Computed values

[DFT (PBE)] ZrTi2Ni9 (space group #166): V/N = 12.2 Å³/atom
[rev-vdW-DF2] GeScSbTe4 (space group R3m): V/N = 30.9 Å³/atom
[MACE-MPA-0 (machine-learned potential)] ordered Ta0.25Nb0.75N (space group #5): V/N = 11.0 Å³/atom
[DFT (PBEsol)] Hf3NbO8 (space group #221), 4.5 GPa: V/N = 10.4 Å³/atom
[PET-OMAD-S (machine-learned potential)] TaNbCN (space group #156): V/N = 13.4 Å³/atom
[DFT (PBE)] CoAl (space group Imma): V/N = 12.2 Å³/atom
[PBE+D3(BJ)] ordered GaTe0.5Se0.5 (space group #156): V/N = 27.3 Å³/atom
[DFT (PBE)] Zr2MnB10 (space group #55): V/N = 9.8 Å³/atom
[WC] CuO (space group #131), under biaxial strain of +1.2% in the (001) plane: V/N = 10.9 Å³/atom; vs observed: unstrained CuO (C2/c): volume 9.85 Å³/atom (diffraction)
[revPBE+D3(BJ)] AuIn (space group #123), uniaxial strain ε = +1% along [001]: V/N = 20.0 Å³/atom
[MACE-MPA-0 (machine-learned potential)] Cu (space group #139): V/N = 12.1 Å³/atom; vs observed: Cu (Fm-3m): volume 11.83 Å³/atom (diffraction)
[DFT (PBEsol)] NaPdIn (space group #216), 1.5 GPa: V/N = 22.0 Å³/atom
[PET-OMAD-S (machine-learned potential)] TiMoCSn (space group #25): V/N = 17.4 Å³/atom
[DFT (PBEsol)] AlVSe4 (space group #82), under biaxial strain of -1.2% in the (001) plane: V/N = 24.8 Å³/atom
[PBE+U] MgAg2NiF7 (space group #74): V/N = 13.1 Å³/atom
[PET-OMat-S (machine-learned potential)] HfZrCN (space group P4/mmm): V/N = 12.3 Å³/atom
[optB88-vdW] ordered Ga0.5Sc0.5N (space group #156): V/N = 13.2 Å³/atom
[rSCAN] In2CS (space group #156): V/N = 20.8 Å³/atom
[PET-OMat-S (machine-learned potential)] WV7N8 (space group #164): V/N = 8.9 Å³/atom
[DFT (LDA)] lithium niobate-type ZnGeO3, under biaxial strain of +2% in the (10-10) plane: V/N = 9.5 Å³/atom
[DFT (PBEsol)] RuCoNiGe6 (space group #156): V/N = 15.5 Å³/atom
[revPBE+D3(BJ)] B3 CaS: V/N = 30.1 Å³/atom; vs observed: CaS (Fm-3m): volume 23.03 Å³/atom (diffraction)
[rev-vdW-DF2] Mn2AsP2 (space group #194): V/N = 12.9 Å³/atom
[DFT (LDA)] SnGeSi2O8 (space group Pm), -1% biaxial strain in the (010) plane: V/N = 8.9 Å³/atom
[MACE-MPA-0 (machine-learned potential)] ordered Hg0.8Zn0.2Se (space group #160), uniaxial strain ε = -2% along [0001]: V/N = 29.3 Å³/atom
[DFT (PBEsol)] ordered In0.75Ga0.25P (space group #65): V/N = 19.4 Å³/atom
[PW91] ordered Zr0.5Hf0.5N (space group #187): V/N = 11.9 Å³/atom
[DFT (PBEsol)] WMoSe6 (space group P4/mmm): V/N = 29.2 Å³/atom
[optB88-vdW] PbZnTe2 (space group #156): V/N = 38.2 Å³/atom
[DFT (PBE)] Li4PbSe2I2 (space group #123), uniaxial strain ε = +1.2% along [100]: V/N = 28.4 Å³/atom
[DFT (PBE)] ordered Sr0.875Ca0.125ZrO3 (space group #221): V/N = 14.5 Å³/atom
[rev-vdW-DF2] GeSi3C3Sn (space group #156), under biaxial strain of +2% in the (0001) plane: V/N = 14.8 Å³/atom